DFT results

Au₈Zn₂Al [C2/m, No. 12] (under biaxial strain of -1% in the (100) plane) was studied in DFT-PBEsol, where its D(E) averaged from about 0.4 eV below to about 0.4 eV above EF equals 0.271 states/eV per atom, its total energy per atom referenced to zero strain equals 0.969 meV per atom and its mean biaxial stress (tension positive) equals -0.913 GPa. Within DFT (LDA), KAlSeTe [P2₁, No. 4] is found to have a calculated bandgap of 2.31 eV. FrCsAu₆Se₄ [C2/m, No. 12] ((010) in-plane biaxial strain of +2.4%, no out-of-plane cell relaxation) was studied in DFT-r2SCAN (remark: doubtful: it relaxed to a cell whose proportions differ from the given one's by over 8%), where its calculated Eg (direct) equals 2.410 eV. Pb₂SnSSe₂ [P3̄m1, No. 164] was studied in DFT-r2SCAN, where its E_form equals -0.58 eV per atom. CoRh4Ni2Cu [P4mm] was studied in DFT-HSE06, where its calculated bandgap equals 0.00 eV. Within PET-OMat-S (machine-learned potential), Cs2ZrClBr5 [I4mm] is found to have a G_VRH of 3.50 GPa, a VRH Young's modulus of 9.07 GPa, a C11 of 12.38 GPa, a C12 of 4.14 GPa, a C13 of 5.67 GPa and a C33 of 11.14 GPa. Sc3Zn4Si4 [Immm] (-3.6% uniaxial strain along [010]) was studied in PET-OMAD-S (machine-learned potential), where its total energy per atom referenced to zero strain equals 6.441 meV per atom and its uniaxial stress σ (positive in tension) equals -3.590 GPa. B8 aluminum arsenide was studied in DFT-HSE06, where its cell volume per atom equals 18.0 Å^3/atom. Experiment gives AlAs (F-43m) a volume of 22.67 Å³/atom (diffraction). CdScBi [P4/nmm, No. 129] was studied in DFT-r2SCAN, where its cell volume per atom equals 26.5 Å^3/atom. Within HSE06+D3, C₂H₇NS [Cc, No. 9] is found to have a calculated Eg (direct) of 4.931 eV and a mh* (harmonic average over directions) of 1.365 mₑ. Within optB86b-vdW, Nb₆AlSn [Pm3̄, No. 200] (remark: doubtful: it includes the strain energy of another functional's geometry) is found to have an E_form of -0.18 eV per atom. Within DFT-r2SCAN, BaTl₂Se₂O₈ [R3̄m, No. 166] (+5.4% [0001]/[112̄0] shear strain) is found to have an electron band mass of 0.62 mₑ. Ba₆Ni₅S₁₅ [R32, No. 155] was studied in DFT-PBEsol, where its D(E) averaged from about 0.4 eV below to about 0.4 eV above EF equals 0.606 states/eV per atom. Cr₂TiTe₂Se₂ [Cm, No. 8] (-1% [100] uniaxial strain) was studied in SOGGA11, where its total magnetic moment per atom equals 0.89 μB per atom. Within DFT-r2SCAN, Ge₅Se₇ [C2/m, No. 12] (+3% [100] uniaxial strain) is found to have a longest Ge–neighbour distance in the first coordination sphere of 3.324 angstrom and an average transverse strain of -0.786 %. Within rev-vdW-DF2, Sn₂PtS₆ [C2/m, No. 12] (under biaxial strain of -0.5% in the (001) plane) is found to have a total energy per atom referenced to zero strain of 0.377 meV per atom and a mean biaxial stress (tension positive) of -0.431 GPa.